DFT results

r2SCAN gives Rb2Ca2SbBi (space group No. 99) (+3% strain applied along the [100] axis) a static dielectric constant κ of 12. PBEsol gives Cs2Ca2PAs (space group No. 99) a static dielectric constant κ of 13. PBEsol gives Mg5S4Te (space group I-4m2) (+1% biaxial strain in the (001) plane) a static dielectric constant κ of 7. r2SCAN predicts that MgH2CdO2Cl2 (space group No. 156) has a static dielectric constant κ of 7. PBEsol gives LuTaO4 (lutetium tantalum oxide) (space group No. 12) a static dielectric constant κ of 19. Measurements on LuTaO4 (M'-type fergusonite, P2/a, P2/c) find a static permittivity of 16.2 (ceramic, 300 K, infrared reflectivity fit). PBEsol predicts that BaCaOSe (space group No. 186) has a static dielectric constant κ of 10. LDA predicts that double perovskite Ba2ScSbO6 has a static dielectric constant κ of 21. In the lab, Ba2ScSbO6 (tetragonal) shows a static permittivity of 24.3 (at 1 MHz). PBEsol predicts that Rb2TeO4 (space group No. 139) (remark: doubtful: two programs disagree under PBEsol) has a static dielectric constant κ of 16.